* tetragonal CsRb (P4/mmm, #123), neutral vacant rubidium site, in the cesium-rich limit, using a cell of 32 atoms: PET-OMat-S (machine-learned potential) (remark: doubtful: it relaxed to a cell whose proportions differ from the given one's by over 8%) formation energy 0.1 eV
* W2MoSi6 (Fmmm), neutral Si vacancy (next to 1 Mo, 5 Si and 4 W), 27-atom cell, from the pure elements: DFT-PBE (remark: doubtful: it includes the strain energy of another functional's geometry) formation energy 2.7 eV
* rhombohedral Sc3GaO6 (R-3, #148): HSE03 computed band gap 5.9 eV
* nickel disilicide (NiSi2), (111)-cut slab, thickness ≈ 9 Å, Cu substituted for the outermost Si: DFT-PBEsol work function 4.3 eV
* trigonal CoNi2 (P-3m1, #164): DFT (LDA) formation energy 0.0 eV per atom
* CrSBr (Pmmn), sheet, 1 layer: hybrid DFT (HSE06) ionization energy 7.1 eV
* MgAgN (Pnma), (010) surface, 7.1 Å film: DFT-PBEsol work function 4.3 eV
* tetragonal Cd6SnSb (P4/mmm, #123), lead at the cadmium position (next to 8 Cd and 2 Sb), 16.7% Pb substitution: rSCAN density of states within about 0.4 eV of the Fermi level 0.421 states/eV per atom
* monoclinic SrCa2Cu3O6 (P2/m, #10), fluorine at the oxygen position (site 1 of 2), 1 of 12 replaced: DFT-PBEsol density of states within about 0.4 eV of the Fermi level 0.190 states/eV per atom
* cubic germanium nitride (Ge3N4) (I-43d, #220), neutral vacant nitrogen site, 28-atom simulation cell: DFT-PBE mean outward shift of the defect site's first shell of neighbours -0.089 Å, largest shift of a host atom 0.135 Å
* orthorhombic tantalum pentoxide (Ta2O5) (Cmmm, #65), neutral vacant tantalum site, +1.5% biaxial strain in the (001) plane, 42-atom supercell: DFT-PBE (remark: doubtful) net spin moment of the cell 4.988 μB, largest spin moment on one atom 1.157 μB
* TiO2(B) (C2/m), (100) surface, 5.9 Å film: DFT (LDA) ionization energy 8.2 eV; vs experiment: TiO2 (phase not stated): ionisation energy = 7.3 eV
* rhombohedral cadmium chloride (CdCl2) (R-3m, #166), neutral chlorine self-interstitial, 48-atom simulation cell: DFT (LDA) net spin moment of the cell 1 μB, largest spin moment on one atom 0.497 μB
* monoclinic AlNbO4 (C2/m), (100) surface, 11.7 Å film: SevenNet-0 (machine-learned potential) surface energy 1.3 J/m²
* rhombohedral Mo2Si3C5 (R3m, #160), indium at the silicon position (site 3 of 3), 1 of 12 replaced: AM05 density of states within about 0.4 eV of the Fermi level 0.343 states/eV per atom
* monoclinic ZrO2 (P21/c), (001) surface, 5.3 Å film: DFT-PBEsol ionization energy 7.1 eV
* zircon-type ScPO4 (I41/amd): DFT (r2SCAN) lattice constant a 6.592 Å, lattice constant c 5.803 Å, density 3.686 g/cm³, mean distance to the nearest neighbour 1.639 Å, mean distance from P to its 4 nearest neighbours 1.535 Å; vs experiment: a = 6.573, c = 5.792 Å (powder X-ray diffraction), density = 3.71 g/cm³ (pretulite, calculated from X-ray cell)
* (010) monoclinic GaAlSb2 surface (Cm, #8), 4.4 Å slab: DFT (LDA) computed band gap 1.2 eV
* (010) orthorhombic B3SbAs2 surface (Imm2, #44), 15.7 Å slab: HSEsol computed smallest direct gap 1.784 eV
* (010) monoclinic WMo2 surface (C2/m, #12), 4.4 Å slab: vdW-DF2 density of states within about 0.2 eV of the Fermi level 1.024 states/eV per atom
* orthorhombic calcium orthostannate (Ca2SnO4) (Pbam, #55), (010)-oriented surface, 9.7 Å slab: PBE+rVV10L computed smallest direct gap 2.731 eV; vs experiment: bulk Ca2SnO4 (Pbam): band gap = 5.05 eV
* (100) D022 VPt3 surface (I4/mmm, #139), 3.8 Å slab: DFT-PBE density of states within about 0.2 eV of the Fermi level 1.181 states/eV per atom, spin polarisation near the Fermi level 31.11 %, largest spin moment on one atom 0.874 μB
* (001) A15 tantalum surface, 3.3 Å slab: revPBE (remark: doubtful: it includes the strain energy of another functional's geometry) surface energy 2.6 J/m²; vs experiment: Ta (bcc, Im-3m): mean surface energy = 2.8 J/m²
* trigonal Hf3CN2 (P-3m1, #164): PET-OMat-S (machine-learned potential) bulk modulus 244 GPa
* (001) tetragonal CoCu2 surface (I4/mmm, #139), 22.5 Å slab: WC density of states within about 0.2 eV of the Fermi level 0.875 states/eV per atom, spin polarisation near the Fermi level -62.12 %, largest spin moment on one atom 1.658 μB
* Sc4Se2Te3S, ultrathin sheet: DFT-PBEsol energy of mixing from Sc2SeTe2 and Sc2SeS2 as such sheets 33.40 meV/atom
* trigonal AuGaTe2 (P3m1, #156): DFT-PBEsol (remark: doubtful) mean Fermi velocity 3.557 10⁵ m/s
* monoclinic In2Ga3P5 (Cm, #8), lead at the gallium position (site 3 of 3), 11.1% Pb substitution: DFT-PBEsol (remark: doubtful) net spin moment of the cell 0.232 μB, largest spin moment on one atom 0.022 μB
* tetragonal K2MgH4 (I4/mmm, #139), europium at the potassium position, doped at 1 in 18, biaxially strained by +3.6% in the (001) plane: hybrid DFT (HSE06) (remark: doubtful) computed widest gap near the Fermi level 2.638 eV, net spin moment of the cell 7 μB, largest spin moment on one atom 6.737 μB
* orthorhombic chromium monoboride (CrB) (Cmcm, #63), (001)-oriented surface, 10.1 Å slab: DFT-PBEsol magnetic moment 0.2 μB per atom
* monoclinic Bi4SeS3Cl4 (Pm, #6): HSE06@PBE computed band gap 2.3 eV
* (11-20) NiAs-type chromium monotelluride surface, 4.1 Å slab: DFT-PBEsol (remark: doubtful: it includes the strain energy of another functional's geometry) surface energy 0.5 J/m²